First-principles data

Formula; Space group; System; experimental value; Functional; Remark; Result
InGeSbI6; P312; -; -; TASK; -; mean electron mass 0.57 m_e
ZrSi₂C₃; Imm2, No. 44; -; -; PET-OMat-S (machine-learned potential); without LO-TO splitting; top optical phonon 776 cm-1
ramsdellite-type titania; -; under an applied pressure of 5 GPa; TiO2 (Pnma) at ambient pressure: volume 11.43 Å³/atom (diffraction); PET-OMAD-S (machine-learned potential); -; volume 10.6 Å³/atom
NbCd2Ag; P4/mmm; -; -; r2SCAN; -; phonon-limited resistivity at 300 K 17.9 μΩ cm
Li₂MgCdBiSb; Pmm2, No. 25; sheared by +5.4% between the [001] and [100] axes; -; PBEsol; -; lowest optical phonon at the zone centre (negative if imaginary) 44.78 cm⁻¹
MnAl₄; Im3̄m, No. 229; -; -; PBEsol; -; "density of states within about 0.4 eV of the Fermi level 0.548 states/eV per atom; highest zone-centre vibration of the computed cell 441.7 cm⁻¹; largest spin moment on one atom 0.870 μB"
Ba₂LuAuO₆; Fm3̄m, No. 225; -; -; PET-MAD-S 1.6+D3(BJ) (machine-learned potential); -; "longitudinal speed of sound in a polycrystal 5.429 km/s; transverse speed of sound in a polycrystal 3.204 km/s; elastic Debye temperature 435.2 K"
Sr2AgAs; R-3m; -; -; r2SCAN; -; hole mass (harmonic mean over directions) 1.459 m_e